First-principles data

In the lab, BaAu2 (P6/mmm) shows a volume of 27.44 Å³/atom (diffraction). Within GGA-PBE, BaAu₂ (Pnma) is found to have a volume of 30.2 Å³/atom.
Fe₃F₈ (P1̄) was studied in r2SCAN+U, where its largest atomic moment equals 4.05 μB, its magnetisation equals 0.33 T and its lead of parallel spins over the best other order equals -73 meV per magnetic atom.